DFT results

Formula & Symmetry & Case & Functional & Remark & Result & experiment \\
\hline
InSbTe3 & P-1 & neutral Sb-on-Te antisite (next to 3 In, 2 Sb and 1 Te), 30-atom cell, from the pure elements & GGA-PBE & - & formation energy 0.4 eV & - \\
trigonal In2 N3 Y1 & #164 & - & r²SCAN & - & calculated widest gap near the Fermi level 1.476 eV; calculated gap between filled and empty levels 1.476 eV & - \\
tetragonal Ca1 Mn1 Si1 & #129 & - & RPBE & - & density of states within about 0.4 eV of the Fermi level 0.695 states/eV per atom; spin polarisation near the Fermi level -20.16 %; largest spin moment on one atom 2.090 μB & ordered moment 2.84 μB (powder, for Mn, neutron diffraction) \\
orthorhombic Mo1 Ta1 W1 & #65 & - & GGA-PBE & doubtful: it includes the strain energy of another functional's geometry & energy of mixing from W2Mo and Ta2Mo in the Fmmm structure -68.98 meV/atom & - \\
hexagonal Mo1 S2 Se2 Ta1 & #187 & Cl(S) defect, site fraction 1/8 & r²SCAN & doubtful: it includes the strain energy of another functional's geometry & substitution energy -0.7 eV & - \\
monoclinic Mo1 S1 Se1 & #6 & 2D slab, layer number N = 1 & PBE+rVV10L & doubtful & ionization potential 6.0 eV & - \\
orthorhombic ordered W0.5Mo0.5Si2(0 1 0) & #59 & 7.9 Å thick film & GGA-PBE & - & mean distance to the nearest neighbour 2.546 Å; distance between the film's outermost nuclei 6.342 Å; shortest distance between two atoms 2.534 Å & - \\
cubic Al4 N3 P1 & #215 & - & PET-OMat-S (machine-learned potential) & - & longitudinal speed of sound in a polycrystal 9.525 km/s; transverse speed of sound in a polycrystal 5.324 km/s; elastic Debye temperature 753.3 K & - \\
cubic ordered MgTe0.25S0.75 & #221 & - & GGA-PBEsol & - & hole mass (harmonic mean over directions) 0.404 m_e; shear modulus (Hill average) 45.61 GPa; Young's modulus (Hill average) 111.8 GPa; highest zone-centre vibration of the computed cell 339.6 cm⁻¹; energy of mixing from MgTe and MgS in the Fm-3m structure 120.9 meV/atom; Poisson's ratio (Hill average) 0.226 & - \\
GaAlNAs & R3m & (11-20) surface, 7.1 Å film & MACE-MPA-0 (machine-learned potential) & - & surface energy 0.3 J/m2 & - \\
GaS & - & neutral Ga-on-S antisite in a sheet, 36-atom cell & GGA-PBE & - & calculated widest gap near the Fermi level 1.264 eV; calculated gap between filled and empty levels 0.000 eV & - \\
MgZnO2 & Pmn21 & (100) surface, 4.9 Å film & GGA-PBEsol & - & surface energy 1.3 J/m2 & - \\
trigonal Ge1 Mg2 O4 & #164 & Li(i)^{×} defect, 28-atom cell, μi = μi(pure element) & MACE-MPA-0 (machine-learned potential) & - & formation energy -1.1 eV & - \\
CaCu5 & P6/mmm & neutral Ca vacancy, 36-atom cell, Cu-rich & PET-MAD-S 1.6 (machine-learned potential) & - & formation energy 2.1 eV & - \\
trigonal C3 Nb1 V2 & #164 & - & GGA-PBE & - & lattice constant a 3.031 Å; lattice constant c 7.368 Å & - \\
O3-type NaCrS2(11-20) & - & 3.5 Å thick film & r²SCAN & - & mean distance to the nearest neighbour 2.398 Å; distance between the film's outermost nuclei 1.999 Å; shortest distance between two atoms 2.270 Å & - \\